Task: estimate the r²SCAN+rVV10 result for Ruddlesden-Popper SrLa2Al2O7.
Answer: density ρ 6.14 g/cc, ΔE vs. competing phases 7 meV/atom and cohesive energy Ec 6.74 eV per atom

Q: What does r2SCAN meta-GGA give for P2 Sr1 Zn2 (No. 164)?
A: The volume is 20.5 Å³ per atom.

Q: What does HSE06 hybrid DFT give for Mg1 Na2 O4 Si1 (No. 7)?
A: The theoretical smallest valence-to-conduction band separation at the same k-point is 5.75 eV.

Q: What does r2SCAN meta-GGA give for Co3 Si1 (No. 194) (ISPIN = 1)?
A: The theoretical electronic band gap is 0.00 eV.
Measurements on Co3 Si1 (phase not stated) find a band gap of 0 eV (metallic, no gap).

Task: estimate the HSE06 hybrid DFT result for Cd1 Gd2 Se4 (No. 227).
Answer: theoretical smallest valence-to-conduction band separation at the same k-point 1.40 eV

Q: What does r2SCAN meta-GGA give for B2 Fe1 Rh5 Sc2 (No. 127)?
A: The shear modulus of elasticity is 103 GPa and the modulus of elasticity is 265 GPa.

Task: estimate the r²SCAN+U result for Mo4 O11 (No. 26).
Answer: density ρ 3.99 g/cc and ΔE vs. competing phases 9 meV/atom

Q: What does r2SCAN meta-GGA give for Pt3 Ta1 (No. 123) (ISPIN = 1)?
A: The density ρ is 20.37 g/cc, the cohesive energy Ec is 6.99 eV per atom and the DOS at EF is 0.289 per eV per atom.

Task: estimate the r²SCAN+U result for pyrochlore Lu2V2O7 (No. 227).
Answer: max. atomic moment 0.84 Bohr magnetons, magnetization 0.19 T and energy of the lowest non-ferromagnetic order relative to the ferromagnetic state 6 meV per magnetic atom
In the lab, it shows an ordered moment of 0.95 μB (powder, for V, 5 K, SQUID saturation moment per V) and a saturation moment per atom of 0.169 μB (pyrochlore, 4.2 K).

Q: What does r2SCAN meta-GGA give for Mn5 Os3 (No. 65)?
A: The volume is 13.5 Å³ per atom.

Task: estimate the r2SCAN meta-GGA result for Au2 Bi3 (No. 194).
Answer: B0 76 GPa

Q: What does r2SCAN meta-GGA give for Mg4 Pd1 Pt1 (No. 97)?
A: The net magnetization is 0.00 μB per atom.

Q: What does r2SCAN meta-GGA give for Fe4 Ge6 Mn1 (No. 5)?
A: The shear modulus of elasticity is 71 GPa and the modulus of elasticity is 175 GPa.

Task: estimate the r²SCAN+U result for Ba3 Fe2 O6 (No. 14).
Answer: ΔHf -2.42 eV per atom

Q: What does r²SCAN+U+rVV10 give for As2 Co1 O6 (No. 162)?
A: The ΔHf is -1.44 eV per atom.

Task: estimate the r²SCAN+rVV10 result for Rb5 Se4 Tl1 (No. 59).
Answer: volume 42.5 Å³ per atom

Q: What does r²SCAN+rVV10 give for S7 Se1 (No. 2)?
A: The volume is 26.4 Å³ per atom.

Q: What does the RPA on formation and cohesion (on r²SCAN's orbitals) give for chalcopyrite AgInS2 (No. 122) (remark: from fcc In)?
A: The E_f (RPA) is -0.54 eV per atom.

Q: What does HSE06 hybrid DFT give for Gd2 O14 S2 Te2 Zn1 (No. 2)?
A: The HSE06 bulk modulus is 46 GPa, the G_HSE06 is 24 GPa and the HSE06 Young's modulus is 62 GPa.

Q: What does r2SCAN meta-GGA give for Al1 Mn2 V1 (No. 225)?
A: The net magnetization is 1.04 μB per atom.
Measurements on it find a saturation moment per atom of 0.455 μB (L2_1).

Task: estimate the PBEsol against the same mixture relaxed again result for C2 Hf1 Ta1 (No. 166) (compare: mixture).
Answer: ΔE vs. competing-phase mixture (PBEsol) -14 meV/atom

Q: What does r2SCAN meta-GGA give for a (112)-oriented surface of Bi4 Sc5 Se1 (No. 139)?
A: The E_vac − EF is 3.97 eV.

Q: What does r2SCAN meta-GGA give for a (110)-oriented surface of B2 Co5 Si1 (No. 140)?
A: The E_surf is 2.48 J m⁻².

Task: estimate the r2SCAN meta-GGA result for Mn3Co2 (P4132).
Answer: max. atomic moment 3.83 Bohr magnetons, magnetization 1.91 T, modulus of the electron spin polarization P(EF) 21 % and energy of the lowest non-ferromagnetic order relative to the ferromagnetic state -26 meV per magnetic atom

Task: estimate the r2SCAN meta-GGA result for Bi1 Mn1 Pd6 (No. 123).
Answer: density ρ 11.68 g/cc, ΔE vs. competing phases 2 meV/atom, cohesive energy Ec 4.07 eV per atom and DOS at EF 0.56 per eV per atom

Task: estimate the r2SCAN meta-GGA result for a (110)-oriented surface of Ge2 Li1 N3 (No. 36).
Answer: IP 5.88 eV

Task: estimate the r²SCAN+rVV10 result for S3 Ta1 Tl1 (No. 62).
Answer: B0 40 GPa

Task: estimate the r2SCAN meta-GGA result for the (101) surface of Ti2NbZn (I4/mmm).
Answer: E_vac − EF 3.81 eV

Task: estimate the r2SCAN meta-GGA result for La2B4O9 (P-1).
Answer: net magnetization 0.00 μB per atom

Q: What does r2SCAN meta-GGA give for Bi1 Mg3 Rh3 (No. 166)?
A: The ΔHf is -0.42 eV per atom.

Q: What does r²SCAN+DMFT at 600 K with a fixed double counting give for Ge1 Mn2 (No. 194)?
A: The relative DMFT spectral weight of the magnetic ions at the poorer gap edge (taken as 0 for no gap or a gap set by a wide band) is 0.00 % and the average long-lived magnetic moment of the Mn atoms from DMFT is 2.86 Bohr magnetons.

Q: What does r2SCAN meta-GGA give for a (211)-oriented surface of H8 La1 Mg3 (No. 221) (remark: perhaps lowered by a distortion)?
A: The E_surf is 0.33 J m⁻².